{"compound": "Rh2PbAs", "space_group": "Pmc21", "method": "WC", "density of states within about 0.2 eV of the Fermi level [states/eV per atom]": 0.328}
{"compound": "Mo3CrAl2C2", "space_group": "P3m1", "method": "MS-PBEl", "density of states within about 0.2 eV of the Fermi level [states/eV per atom]": 0.564}
{"compound": "La2CuIrAs2O2", "space_group": "P-4m2", "method": "DFT-PBEsol", "density of states within about 0.2 eV of the Fermi level [states/eV per atom]": 0.428}
{"compound": "SrPdSi2", "space_group": "Cmcm", "method": "DFT-PBEsol", "density of states within about 0.2 eV of the Fermi level [states/eV per atom]": 0.435}
{"compound": "NiSi", "space_group": "Pmmn", "method": "MS2", "density of states within about 0.2 eV of the Fermi level [states/eV per atom]": 0.258, "mean Fermi velocity [10⁵ m/s]": 5.943}
{"compound": "HfPdNi2Si4", "space_group": "Pm", "method": "DFT (LDA)", "density of states within about 0.2 eV of the Fermi level [states/eV per atom]": 0.433}
{"compound": "C15 NbCo2", "space_group": "Fd-3m", "method": "r2SCAN-L", "density of states within about 0.2 eV of the Fermi level [states/eV per atom]": 1.603}
{"compound": "Fe3Ir", "space_group": "P4/mmm", "system": "+3.6% biaxial strain in the (001) plane", "method": "DFT-PBEsol", "density of states within about 0.2 eV of the Fermi level [states/eV per atom]": 0.805, "mean Fermi velocity [10⁵ m/s]": 3.141, "spin polarisation near the Fermi level [%]": -13.57, "largest spin moment on one atom [μB]": 2.735, "energy relative to the unstrained cell [meV/atom]": 25.20, "mean in-plane stress, positive in tension [GPa]": 8.754}
{"compound": "Ca2PbBiO6", "space_group": "R3", "method": "mTASK", "density of states within about 0.2 eV of the Fermi level [states/eV per atom]": 0.161}
{"compound": "Sr2Zn3Ga4Si", "space_group": "P-4m2", "system": "+1.6% biaxial strain in the (001) plane, other dimensions held", "method": "DFT-PBEsol", "remark": "doubtful", "density of states within about 0.2 eV of the Fermi level [states/eV per atom]": 0.277, "energy relative to the unstrained cell [meV/atom]": 3.416}
{"compound": "PtCu3Al", "space_group": "Imm2", "method": "DFT (r2SCAN)", "density of states within about 0.2 eV of the Fermi level [states/eV per atom]": 0.296}
{"compound": "Cu3ZnTe4", "space_group": "P-43m", "method": "r2SCAN+rVV10", "density of states within about 0.2 eV of the Fermi level [states/eV per atom]": 0.549}
{"compound": "Ti2NbSiGe5", "space_group": "C2", "method": "HSE03", "density of states within about 0.2 eV of the Fermi level [states/eV per atom]": 0.277}
{"compound": "ZnAl2C", "space_group": "R-3m", "method": "DFT-PBEsol", "density of states within about 0.2 eV of the Fermi level [states/eV per atom]": 0.245, "mean Fermi velocity [10⁵ m/s]": 5.920}
{"compound": "Mg2Pt4B", "space_group": "Cmmm", "method": "DFT-PBEsol", "density of states within about 0.2 eV of the Fermi level [states/eV per atom]": 0.300}
{"compound": "TiCo", "space_group": "Pm-3m", "system": "-2.4% uniaxial strain along [111]", "method": "BEEF-vdW", "density of states within about 0.2 eV of the Fermi level [states/eV per atom]": 0.961, "mean Fermi velocity [10⁵ m/s]": 3.321, "spin polarisation near the Fermi level [%]": 43.37, "magnetocrystalline anisotropy (positive for an easy axis) [meV/atom]": 0.000, "magnetocrystalline anisotropy per volume (positive for an easy axis) [MJ/m³]": 0.002, "orbital moment of the most magnetic element [μB]": 0.036}
{"compound": "Hf4AuC2As", "space_group": "P-6m2", "method": "optB86b-vdW", "density of states within about 0.2 eV of the Fermi level [states/eV per atom]": 0.449}
{"compound": "Ta2MoSe4Te2", "space_group": "P3m1", "system": "+4.5% biaxial strain in the (0001) plane", "method": "MVS", "density of states within about 0.2 eV of the Fermi level [states/eV per atom]": 0.675}
{"compound": "Ta5Se4", "space_group": "I4/m", "method": "DFT (LDA)", "density of states within about 0.2 eV of the Fermi level [states/eV per atom]": 0.470}
{"compound": "MnFe2MgN", "space_group": "P4/mmm", "system": "+2% biaxial strain in the (001) plane, other dimensions held", "method": "DFT (r2SCAN)", "remark": "doubtful: it relaxed to a cell whose proportions differ from the given one's by over 8%", "density of states within about 0.2 eV of the Fermi level [states/eV per atom]": 0.509, "spin polarisation near the Fermi level [%]": -77.01, "largest spin moment on one atom [μB]": 3.301, "orbital moment of the most magnetic element [μB]": 0.039, "energy relative to the unstrained cell [meV/atom]": 12.02, "mean in-plane stress, positive in tension [GPa]": 7.353}
{"compound": "Sc5Bi4Te", "space_group": "I4/mmm", "system": "on the lattice of Sc5Bi4Se", "method": "DFT-PBEsol", "density of states within about 0.2 eV of the Fermi level [states/eV per atom]": 0.307}
{"compound": "YPt7", "space_group": "Fm-3m", "method": "WC", "remark": "doubtful", "density of states within about 0.2 eV of the Fermi level [states/eV per atom]": 1.024}
{"compound": "MnCoGe", "space_group": "P63/mmc", "system": "-2.25% uniaxial strain along [11-20]", "method": "DFT-PBEsol", "density of states within about 0.2 eV of the Fermi level [states/eV per atom]": 0.805, "spin polarisation near the Fermi level [%]": -12.55, "largest spin moment on one atom [μB]": 2.453, "energy relative to the unstrained cell [meV/atom]": 4.771, "uniaxial stress, positive in tension [GPa]": -5.738, "experiment": "MnCoGe (hexagonal Ni2In-type, P63/mmc): ordered moment 2.4 μB (for Mn, NMR)"}
{"compound": "Hf3Zr3NiSb2", "space_group": "P-62m", "method": "HSE03+SOC", "density of states within about 0.2 eV of the Fermi level [states/eV per atom]": 0.526}
{"compound": "Pt2Si3", "space_group": "P63/mmc", "system": "-0.5% uniaxial strain along [11-20]", "method": "WC", "density of states within about 0.2 eV of the Fermi level [states/eV per atom]": 0.293}
{"compound": "hexagonal PdTe", "system": "+3.38% shear strain between [0001] and [1-100]", "method": "hybrid DFT (HSE06)", "density of states within about 0.2 eV of the Fermi level [states/eV per atom]": 0.358, "mean Fermi velocity [10⁵ m/s]": 7.178}
{"compound": "LaIrPdSb2", "space_group": "P4/nmm", "method": "DFT (LDA)", "density of states within about 0.2 eV of the Fermi level [states/eV per atom]": 0.421}
{"compound": "Y4LuP5", "space_group": "I4/m", "system": "+3% biaxial strain in the (001) plane, other dimensions held", "method": "hybrid DFT (HSE06)", "density of states within about 0.2 eV of the Fermi level [states/eV per atom]": 0.034}
{"compound": "VTe2", "space_group": "P-6m2", "method": "DFT (LDA)", "density of states within about 0.2 eV of the Fermi level [states/eV per atom]": 0.529, "spin polarisation near the Fermi level [%]": -16.00, "largest spin moment on one atom [μB]": 0.800}
{"compound": "Si5C3", "space_group": "P-4m2", "system": "at 1.5 GPa", "method": "hybrid DFT (HSE06)", "remark": "doubtful", "density of states within about 0.2 eV of the Fermi level [states/eV per atom]": 0.158}
{"compound": "hexagonal TiB2", "system": "+3.6% uniaxial strain along [11-20]", "method": "DFT-PBEsol", "density of states within about 0.2 eV of the Fermi level [states/eV per atom]": 0.131, "energy relative to the unstrained cell [meV/atom]": 19.87, "uniaxial stress, positive in tension [GPa]": 21.51}
{"compound": "TiSnTaS6", "space_group": "P3m1", "method": "SCAN+rVV10", "density of states within about 0.2 eV of the Fermi level [states/eV per atom]": 0.294}